{"formula": "C₂Si", "sg": "P3m1, trigonal", "case": "under biaxial strain of -1.2% in the (0001) plane", "xc": "Tersoff (force field)", "cell volume per atom [Å3/atom]": 8.9}
{"formula": "Fe₄Co", "sg": "Fmmm, orthorhombic", "xc": "EAM (force field)", "cell volume per atom [Å3/atom]": 11.6}
{"formula": "W₄CoNi", "sg": "R3̄m, rhombohedral", "case": "at 9 gigapascals", "xc": "PET-OMat-S (machine-learned potential)", "cell volume per atom [Å3/atom]": 15.4}
{"formula": "Ga₃Al₂As₂Sb₃", "sg": "Imm2, orthorhombic", "xc": "PET-MAD-S 1.6 (machine-learned potential)", "cell volume per atom [Å3/atom]": 26.5}
{"formula": "Mg2CdZnO4", "sg": "P4/mmm", "xc": "PBEsol", "cell volume per atom [Å3/atom]": 10.7}
{"formula": "CoNi2", "sg": "Fm-3m", "xc": "SevenNet-0 (machine-learned potential)", "cell volume per atom [Å3/atom]": 13.0}
{"formula": "Mg₆N₂PSb", "sg": "P4/mmm, tetragonal", "case": "under uniaxial strain of -1.2% in the [110] direction", "xc": "PBEsol", "cell volume per atom [Å3/atom]": 15.2}
{"formula": "PbSi₇C₈", "sg": "R3m, rhombohedral", "xc": "GFN1-xTB (tight binding)", "cell volume per atom [Å3/atom]": 11.9}
{"formula": "TiTaNbC₃", "sg": "I4mm, tetragonal", "xc": "MACE-MPA-0 (machine-learned potential)", "cell volume per atom [Å3/atom]": 10.9}
{"formula": "Ba₁₀InAl₁₀Sb", "sg": "Pmm2, orthorhombic", "xc": "PBEsol", "cell volume per atom [Å3/atom]": 31.0}
{"formula": "Mo₂CuNiAl₈", "sg": "P4/mmm, tetragonal", "case": "under biaxial strain of -3.6% in the (100) plane", "xc": "PET-MAD-S 1.6 (machine-learned potential)", "cell volume per atom [Å3/atom]": 16.6}
{"formula": "BeHg2Mg2Te5", "sg": "R3m", "xc": "PBE", "cell volume per atom [Å3/atom]": 33.1}
{"formula": "BaCu3Ga4", "sg": "P4/mmm", "xc": "PBE", "cell volume per atom [Å3/atom]": 19.4}
{"formula": "BaSrZrSnO₆", "sg": "P4₂/mmc, tetragonal", "xc": "rigid-ion Morse (force field)", "cell volume per atom [Å3/atom]": 14.2}
{"formula": "CsGa₇", "sg": "R3̄m, rhombohedral", "case": "under uniaxial strain of -1% in the [0001] direction", "xc": "r2SCAN", "cell volume per atom [Å3/atom]": 22.8, "measured": "unstrained CsGa7 (R-3m): volume = 22.97 Å³/atom (diffraction)"}
{"formula": "ScZn₃", "sg": "P6₃/mmc, hexagonal", "xc": "SevenNet-0 (machine-learned potential)", "cell volume per atom [Å3/atom]": 16.8}
{"formula": "Hf2ZrC3", "sg": "I4/mmm", "xc": "r2SCAN", "cell volume per atom [Å3/atom]": 12.7}
{"formula": "AlB5N6", "sg": "P-62m", "case": "-1.5% uniaxial strain along [1-100]", "xc": "GFN1-xTB (tight binding)", "cell volume per atom [Å3/atom]": 10.2}
{"formula": "MnP-type NiSi", "xc": "PBEsol", "cell volume per atom [Å3/atom]": 11.8, "measured": "volume = 12.10 Å³/atom (diffraction)"}
{"formula": "Ta₂NbVO₁₀", "sg": "Pm, monoclinic", "case": "under uniaxial strain of +3% in the [100] direction", "xc": "MACE-MPA-0 (machine-learned potential)", "cell volume per atom [Å3/atom]": 14.2}
{"formula": "hexagonal Na3P", "sg": "P63/mmc", "xc": "PBE", "cell volume per atom [Å3/atom]": 23.6, "measured": "volume = 23.32 Å³/atom (165 K, diffraction)"}
{"formula": "cubic perovskite CaHfO3", "sg": "Pm-3m", "case": "at 2 GPa", "xc": "PBE", "cell volume per atom [Å3/atom]": 13.8}
{"formula": "B1 AlN", "case": "under biaxial strain of +0.8% in the (111) plane", "xc": "PBE+D4", "cell volume per atom [Å3/atom]": 8.3, "measured": "unstrained AlN (P63mc): volume = 10.43 Å³/atom (diffraction)"}
{"formula": "MgAg₂In", "sg": "Fm3̄m, cubic", "xc": "PBE", "cell volume per atom [Å3/atom]": 19.4}